Calculated properties

Q: What does PBE+D3(BJ) give for ReMo3S4Se4 in Pm?
A: The ΔEf is -0.70 eV/atom.

Task: estimate the DFT (PBEsol) result for CuNiIrRu in Pmm2 (remark: doubtful: it includes the strain energy of another functional's geometry).
Answer: ΔEf 0.09 eV/atom

Task: estimate the MACE-MPA-0+D3(BJ) (machine-learned potential) result for a sheet of Sn2SSe3 in Pm (1 layer).
Answer: ΔEf -0.35 eV/atom

Q: What does DFT (r2SCAN) give for PbCsICl2 in P4/mmm?
A: The ΔEf is -1.59 eV/atom.

Q: What does MACE-MPA-0 (machine-learned potential) give for 4H-silicon carbide in P63mc?
A: The ΔEf is -0.28 eV/atom.
As measured, it has a formation enthalpy of -66.6 kJ/mol, or -0.345 eV/atom (4H).

Q: What does DFT (r2SCAN) give for ordered Ta0.5Nb0.5AsO5 in P4mm (remark: doubtful: it includes the strain energy of another functional's geometry)?
A: The ΔEf is -2.13 eV/atom.

Task: estimate the optB88-vdW result for a two-dimensional crystal of ordered W0.5Mo0.5TeS (remark: doubtful: it includes the strain energy of another functional's geometry).
Answer: ΔEf -0.49 eV/atom

Q: What does DFT (PBEsol) give for ordered MgIn2Sb0.75As0.25 in Cm?
A: The ΔEf is -0.08 eV/atom.

Q: What does DFT (r2SCAN) give for HfMoN2 in P-6 (remark: doubtful: it includes the strain energy of another functional's geometry)?
A: The ΔEf is -1.24 eV/atom.

Task: estimate the SevenNet-0 (machine-learned potential) result for ordered Nb3Al0.5In0.5 in Pm-3.
Answer: ΔEf -0.07 eV/atom

Task: estimate the PBE+D3(BJ) result for GaAuTe2 in P3m1 (remark: doubtful: it includes the strain energy of another functional's geometry).
Answer: ΔEf -0.06 eV/atom

Q: What does DFT (PBE) give for Pb3SnSe2Te2 in C2/m (remark: doubtful: it includes the strain energy of another functional's geometry)?
A: The ΔEf is -0.42 eV/atom.

Q: What does PBE+SOC give for Tl2SnF6 in P-3m1 (remark: doubtful: it includes the strain energy of another functional's geometry)?
A: The ΔEf is -2.25 eV/atom.

Task: estimate the rSCAN result for boron nitride (BN) in P-6m2 (remark: doubtful: it includes the strain energy of another functional's geometry).
Answer: ΔEf -1.39 eV/atom
In experiments on BN (phase not stated), the formation enthalpy is -254.1 kJ/mol (298 K).

Q: What does SevenNet-0 (machine-learned potential) give for HfNb3O8 in C222?
A: The ΔEf is -2.69 eV/atom.

Task: estimate the DFT (PBEsol) result for Ni3Sn-type lanthanum trialuminide.
Answer: ΔEf -0.44 eV/atom
As measured, LaAl3 (P63/mmc) has a formation enthalpy of -176 kJ/mol (powder, direct calorimetry).

Task: estimate the DFT (PBEsol) result for AlInS3 in R32.
Answer: ΔEf -0.83 eV/atom

Q: What does MACE-MPA-0+D3(BJ) (machine-learned potential) give for Ga3B2As4Sb in R3m?
A: The ΔEf is 0.08 eV/atom.

Task: estimate the DFT (LDA) result for ordered Sn0.5Ge1.5SiN4 in Pm (remark: doubtful: it includes the strain energy of another functional's geometry).
Answer: ΔEf -0.58 eV/atom

Task: estimate the PET-MAD-S 1.6+D3(BJ) (machine-learned potential) result for cubic zinc telluride.
Answer: ΔEf -0.57 eV/atom
As measured, it has a formation enthalpy of -119.2 kJ/mol (zincblende, 298 K).

Task: estimate the PBEsol+D3 result for ordered Cd0.25Hg0.25Zn0.5Se0.5S0.5 in Pm (remark: doubtful: it includes the strain energy of another functional's geometry).
Answer: ΔEf -0.55 eV/atom

Task: estimate the PET-OMAD-S (machine-learned potential) result for PbCsI2Cl in P4/mmm.
Answer: ΔEf -1.26 eV/atom

Q: What does DFT (PBEsol) give for Ge3Sb2S3Te3 in Cm?
A: The ΔEf is -0.12 eV/atom.

Q: What does DFT (r2SCAN) give for Mg5HgS4Se2 in Cm?
A: The ΔEf is -1.37 eV/atom.

Task: estimate the DFT (r2SCAN) result for VNb2HfC4 in R3m.
Answer: ΔEf -0.74 eV/atom

Task: estimate the WC result for Y2La4O9 in C2/m.
Answer: ΔEf -3.61 eV/atom

Q: What does MACE-MPA-0+D3(BJ) (machine-learned potential) give for rock-salt magnesium selenide?
A: The ΔEf is -1.33 eV/atom.
In the lab, it shows a formation enthalpy of -272 kJ/mol, or -1.41 eV/atom (NaCl type (B1), 298 K).

Task: estimate the RPBE result for InAlGaScO6 in R3 (remark: doubtful: it includes the strain energy of another functional's geometry).
Answer: ΔEf -2.20 eV/atom

Q: What does SevenNet-0 (machine-learned potential) give for Ge2BiSbSe5 in Cm?
A: The ΔEf is -0.26 eV/atom.

Task: estimate the r²SCAN+rVV10 result for monoclinic As2Se3 in P21/c (remark: doubtful: it includes the strain energy of another functional's geometry).
Answer: ΔEf -0.14 eV/atom
Measurements on it find a formation enthalpy of -85.9 kJ/mol, or -0.178 eV per atom (at 298 K, by fluorine combustion calorimetry).

Task: estimate the PET-OMAD-S (machine-learned potential) result for InGaAl4P4As2 in C2.
Answer: ΔEf -0.44 eV/atom

Q: What does SevenNet-0 (machine-learned potential) give for NbSb2O7F in Cmmm?
A: The ΔEf is -1.74 eV/atom.